Calculated properties

Compound; Space group; Case; Method; Remark; Computed smallest direct gap [eV]; experiment
CaCsH₃; Pm3̄m, no. 221; (111) plane strained biaxially by +2%, remaining dimensions unchanged; LDA; -; 2.700; -
Al3P2As; P3m1; +1.5% uniaxial strain along [1-100]; SCAN; -; 2.071; -
IrTaS₄; Pmn2₁, no. 31; -0.8% (001) biaxial strain; HSE06@PBE; doubtful: the step to a band edge, which was taken from another method's bands, may not hold here; 1.062; -
HfAsI; P3m1, no. 156; (0001) plane strained biaxially by +2%, remaining dimensions unchanged; WC; -; 1.728; -
W3MoS8; P-6m2; +2.4% shear strain between [0001] and [11-20]; vdW-DF-cx; -; 1.360; Mo0.25W0.75S2 (alloy, P63/mmc): optical gap = 1.9 eV (1 layer, reflectance contrast at room temperature)
α-quartz-type CO₂; -; -; GW (G0W0 from PBEsol); -; 9.289; -
B1 MgO; -; -; mBJ; -; 6.481; band gap = 7.8 eV (direct)
ordered ZnS₀.₅Se₀.₅; P3m1, no. 156; -1% (0001) biaxial strain; HSE06; -; 2.544; -
Pb7S4Se3; R-3m; R-3m order with 14% unlike pairs; AM05; -; 0.253; -
Li3Sb; Fm-3m; -; PBEsol; -; 2.393; Li3Sb (Fm-3m): smallest direct gap = 3.1 eV (film, optical)
elpasolite YLiCs₂Cl₆; Fm3̄m, no. 225; -; HSE06+D3(BJ); -; 6.376; band gap = 7.5 eV (estimate from optical spectroscopy)
β-NaS; P6₃/mmc, no. 194; -; PBEsol; -; 1.176; -
t-ZrO₂; -; -4.5% (100) biaxial strain; HSE06@PBE; -; 5.880; ZrO2 (tetragonal, P42/nmc): smallest direct gap = 5.87 eV (film, nanostructure, 5 nm layers in Al2O3 nanolaminate, Al2O3 absorption subtracted, optical transmission and reflection)
Ta₃Ca₂NaO₁₀; P4/mmm, no. 123; -; B3LYP; -; 4.403; -
fluorite TiO₂; Fm3̄m, no. 225; -; PBEsol; -; 1.810; TiO2 (anatase, I41/amd): smallest direct gap = 3.98 eV (experiment quoted from earlier work)
Zr₃SrBa₂O₉; Pmm2, no. 25; -; PBE; -; 3.460; -
zinc-blende GaAs; F-43m; +4.5% shear strain between [110] and [001]; PBE0@PBE; -; 1.488; unstrained GaAs (zincblende, F-43m): band gap = 1.42 eV (300 K, spectroscopic ellipsometry)
ordered Cd₀.₅Hg₀.₅Se; P3m1, no. 156; at the lattice parameters of CdHgS₂; r2SCAN; -; 0.268; -
ZnSn₃O₄; R3m, no. 160; at 2 GPa; r2SCAN+rVV10; -; 1.708; -
α-GeTe; R3m, no. 160; -0.75% (0001) biaxial strain; PBEsol; -; 0.511; -
AlGaLi₂O₄; C2/m, no. 12; +1% (001) biaxial strain; r2SCAN; -; 5.865; -
In₄Te₂SeS; Cm, no. 8; (100) plane strained biaxially by -2.25%, remaining dimensions unchanged; LDA; -; 0.515; -
ordered Na₀.₅Li₂.₅P; P3m1, no. 156; (0001) plane strained biaxially by +2%, remaining dimensions unchanged; PBEsol; -; 1.640; -
ordered Sn₀.₅Ge₀.₅O₂; P321, no. 150; at 1 GPa; PBE0@PBE; -; 4.709; -
ordered Sc₀.₅In₀.₅N; P4/nmm, no. 129; -; GW (G0W0 from PBEsol); -; 1.646; -
MgYLuO4; I4mm; -; PBE; -; 3.393; -
Ga3AlN4; Pm; at 20 GPa; GW (G0W0 from PBEsol); -; 4.490; Ga3AlN4 (alloy, P63mc): band gap = 3.95 eV (film, 106 nm, 300 K, spectroscopic ellipsometry)
YAsGa₄Al₂N₈; I4̄m2, no. 119; -; revPBE; doubtful: the gap is so narrow that the bands may be crossed or inverted; 0.926; -
Y2GeSiO7; C2/m; -; HSE06@PBE; -; 6.319; -
ordered Ga₀.₂₅Al₀.₇₅N; Cm, no. 8; -0.5% (001) biaxial strain; HSE06@PBE; -; 4.910; Ga0.25Al0.75N (alloy, wurtzite, P63mc): band gap = 5.25 eV (film, 300 K, deep-UV photoluminescence)
ordered GaTe₀.₅S₀.₅; Fmmm, no. 69; at 1.5 GPa; HSE06; -; 0.162; -
ordered Si₀.₅Ge₀.₅; P3m1, no. 156; at 4 GPa; r2SCAN; -; 0.989; -